With GGA-PBE, we obtain for a freestanding sheet of PtHfS2Te2 a cell length a of 3.724 Å, a cell length b of 6.270 Å, a mean nearest-neighbour (NN) spacing of 2.569 Å, a thickness t measured between outermost atomic centres of 3.783 Å, a shortest Hf nearest-neighbour distance of 2.544 Å and a maximum first-shell Hf–neighbour separation r_max of 2.544 Å.

Calculations on ordered Si0.125Ge0.875 (space group Amm2) with HSE06 hybrid DFT yield a computed energy gap of 0.7 eV.

With GGA-PBEsol, we obtain for InGa2AlAs4 (space group R3m) a formation enthalpy of -0.3 eV atom⁻¹.

Calculations on ordered In0.75Al0.25N (space group Pm) with GGA-PBEsol yield a volume of 14 Å³/atom.

Calculations on PdCd3N (space group Pm-3m) with r2SCAN meta-GGA yield a volume of 18 Å³/atom.

Calculations on Li2TaNbO6 (space group Amm2) (+4.5% biaxial strain in the (100) plane, other dimensions held) with GGA-PBE (remark: doubtful) yield a direction-averaged hole mass mh (harmonic mean) of 4.088 m_0.

With PET-MAD-S 1.6 (machine-learned potential), we obtain for TiHfCN (space group P4/mmm) (-2% biaxial strain in the (001) plane) (remark: without LO-TO splitting) a highest-frequency Γ mode without LO–TO splitting of 617 1/cm.

With GGA-PBEsol, we obtain for ε-HfH2 (space group I4/mmm) a volume of 8 Å³/atom. Measurements on HfH2 (I4/mmm) find a volume of 8.79 Å³/atom (diffraction).

With SevenNet-0+D3(BJ) (machine-learned potential), we obtain for LaInO3 (lanthanum indate) (space group Imma) a ΔE relative to R-3c of -10.65 meV atom⁻¹.

With PET-MAD-S 1.6 (machine-learned potential), we obtain for Al2YN3 (space group P-3m1) a bulk elastic modulus of 208 GPa.

Calculations on V3Al3N8 (space group P-6) (under uniaxial strain of +1.6% in the [1-100] direction) with MACE-MPA-0 (machine-learned potential) yield an E(ε) − E(0) of 1.059 meV atom⁻¹ and an axial stress under uniaxial loading (tensile positive) of 1.773 GPa.

Calculations on nitratine (NaNO3) (space group R-3c) (-2% biaxial strain in the (0001) plane) with GGA-PBE yield a static dielectric constant of 5. In experiments on unstrained NaNO3 (R-3c), the static permittivity is 6.85 (292 K, at 200 kHz).

With HSE06@PBE, we obtain for Sn5MgO6 (space group P4mm) (under biaxial strain of +2.4% in the (001) plane) a computed lowest direct band-gap energy E_dir of 2.236 eV.

Calculations on SnSi4C5 (space group I-4m2) (-1.5% biaxial strain in the (001) plane) with GGA-PBE yield an E(ε) − E(0) of 6.307 meV atom⁻¹ and an average in-plane stress (tensile positive) of -5.895 GPa.

Calculations on B3P2As (space group I-4m2) (-0.5% uniaxial strain along [100]) with GFN1-xTB (tight binding) yield a volume of 12 Å³/atom.

With GGA-PBE, we obtain for orthorhombic cesium lead tribromide (space group Pnma) a formation enthalpy of -1.4 eV atom⁻¹.

With GGA-PBEsol, we obtain for Pb4SnTe5 (space group I4/mmm) a volume of 33 Å³/atom.

Calculations on CuAl (space group Fd-3m) with GGA-PBE yield a volume of 14 Å³/atom. Measurements on CuAl (C2/m) find a volume of 14.03 Å³/atom (diffraction).

Calculations on BiTaK2O6 (space group P4/mmm) with MACE-MPA-0 (machine-learned potential) yield a lowest q = 0 optical phonon frequency ν_opt (minus sign if imaginary) of -154.2 1/cm.

Calculations on GaAl2N3 (space group P3m1) (P3m1 order with 17% unlike pairs) with PBEsol+D3 (remark: doubtful: it includes the strain energy of another functional's geometry) yield a formation enthalpy of -1.2 eV atom⁻¹.

With PET-MAD-S 1.6 (machine-learned potential), we obtain for In2AlN2As (space group P3m1) (remark: without LO-TO splitting) a highest-frequency Γ mode without LO–TO splitting of 617 1/cm.

With GW (G0W0@LDA), we obtain for Janus SnSSe (space group P3m1) (at 1.5 GPa) a computed energy gap of 1.1 eV. When SnSSe (alloy, P-3m1) is measured, the band gap is 1.59 eV (nanostructure, diffuse reflectance).

With GGA-PBEsol, we obtain for Mg2Li (space group P63/mmc) (under uniaxial strain of +2% in the [0001] direction) an E(ε) − E(0) of 1.877 meV atom⁻¹ and an axial stress under uniaxial loading (tensile positive) of 1.447 GPa.

Calculations on ordered MoSe0.25Te1.75 (space group Pm) (under uniaxial strain of +0.5% in the [100] direction) with PBE+D3(BJ) yield a DOS within ~0.4 eV of EF of 0.375 states/eV per atom, an E(ε) − E(0) of 0.177 meV atom⁻¹ and an axial stress under uniaxial loading (tensile positive) of 0.568 GPa.